At the r2SCAN+rVV10 level, trigonal Pb$_2$SiGeN$_4$ (space group P3m1) (-1% (0001) biaxial strain) shows a strain energy E$_s$ of 3.351 meV atom⁻¹ and a mean in-plane stress σ$_∥$ (positive = tensile) of -3.478 GPa.
At the LDA level, cubic Ce$_3$Ga (space group Pm$\bar{3}$m) (under an applied pressure of 2 GPa) shows an average volume per atom of 21.8 Å³/atom.
According to GFN1-xTB (tight binding), indium phosphide (InP) (-1% (001) biaxial strain) has an average volume per atom of 26.5 Å³/atom. Experimentally, unstrained InP (F-43m) has a volume of 25.03 Å³/atom (diffraction).
At the GFN1-xTB (tight binding) level, 2H-tungsten diselenide (space group P6$_3$/mmc) (under an applied pressure of 4 GPa) (remark: without LO-TO splitting) shows a top zone-centre optical mode of 321 1/cm. When WSe2 (P63/mmc) at ambient pressure is measured, the highest zone-centre phonon is 310 cm⁻¹ (resonant Raman scattering).
At the PBE level, orthorhombic TiTaMo$_4$ (space group Amm2) (uniaxial strain ε = +1.6% along [001]) shows a d$_{max}$ from Ti to its first coordination shell of 3.220 Å and a mean transverse strain ε$_{trans}$ of -0.516 %.
According to PBEsol, trigonal In$_3$Ga$_3$N$_4$As$_2$ (space group P3m1) has an average volume per atom of 16.9 Å³/atom.
At the MACE-MPA-0 (machine-learned potential) level, rhombohedral SrTi$_2$HfO$_6$ (space group R32) shows an average volume per atom of 11.8 Å³/atom.
According to PBE, tetragonal Cs$_2$LiInI$_6$ (space group P4/mmm) (under an applied pressure of 1 GPa) has an average volume per atom of 40.4 Å³/atom.